| formula | space group | case | functional | remark | result | experiment |
|---|---|---|---|---|---|---|
| Cu2O3 | #43 | (0 1 0) facet, 8.9 Å thick film | r2SCAN+D3(BJ) | - | CBM depth below vacuum 6.74 eV | - |
| Sc6ZrS8 | #225 | Se-on-S substitution (6-fold site), on 1 of 32 sublattice sites | SCAN+rVV10 | - | N(E) within ~0.4 eV of EF 0.505 states/eV per atom | - |
| α-TeO2 | - | - | B3LYP | - | calculated largest Eg near the Fermi energy 4.589 eV; calculated HOMO-LUMO energy gap ΔEHL 4.589 eV | band gap 3.69 eV (powder, 295 K, diffuse reflectance) |
| Ca2Au2MgZn3Ga2 | #5 | - | WC | doubtful: it includes the strain energy of another functional's geometry | ΔEf -0.46 eV per atom | - |
| PdSe | #84 | Ca-on-Pd substitution (site 2 of 3), on 1 of 16 sublattice sites | r²SCAN | - | unit cell dimension a 6.863 Å; cell parameter along the c axis 6.973 Å; average distance from the impurity site to the 4 nearest atoms 2.808 Å; relative change in volume per atom 2.373 % | - |
| LaNiSiN | #129 | neutral missing Ni atom, periodic cell with 32 atoms | PBEsol+DMFT | - | largest long-lived d-shell local moment in the paramagnetic state 0.063 μB; largest instantaneous d-shell magnetic moment 0.992 μB | - |
| Y2BiO2 | #139 | Hf-on-Y substitution, on 1 of 10 sublattice sites | r²SCAN | doubtful: it includes the strain energy of another functional's geometry | ΔE_sub 1.03 eV | - |
| CaLa2O4 | #227 | Cl-on-O substitution, on 1 of 16 sublattice sites | DD-PBE0 | - | calculated largest Eg near the Fermi energy 4.168 eV; calculated HOMO-LUMO energy gap ΔEHL 1.761 eV; total spin moment per cell 1 μB; maximum site-projected spin moment 0.144 μB | - |
| Au3Sn4 | #12 | (1 0 0) facet, 7.5 Å thick film | GGA-PBEsol | - | work function φ 4.36 eV | - |
| Pb3Sn3S2Se4 | P-3m1 | (10-10) surface, 3.6 Å film | HISS | - | ionization energy 5.08 eV | - |
| BaAgAuSnSe4 | #5 | - | r²SCAN | - | calculated VBM–CBM gap 0.68 eV | - |
| Sr2Ag3Zn4Sn | #115 | neutral missing Sr atom, 30-atom host supercell, chemical potentials taken from the elemental phases | PET-OMAD-S (machine-learned potential) | - | energy of formation 2.89 eV | - |
| WMoS3Se | #26 | free-standing 2D crystal, thickness of 2 layers | HSE06+D3 | - | calculated VBM–CBM gap 1.80 eV | - |
| La6Co2Pd | #162 | (11-20) facet, 13.9 Å thick film | SG4 | - | N(E) within ~0.2 eV of EF 1.104 states/eV per atom | - |
| Ta5Pd2 | I4/mmm | Sn substituting for Ta (next to 5 Pd and 9 Ta), 1 in 25 | HSE | - | N(E) within ~0.4 eV of EF 0.668 states/eV per atom | - |
| Sc3Rh | #62 | (0 1 0) facet, 12.6 Å thick film | HSE | doubtful: it includes the strain energy of another functional's geometry | E_surf 1.37 J/m² | - |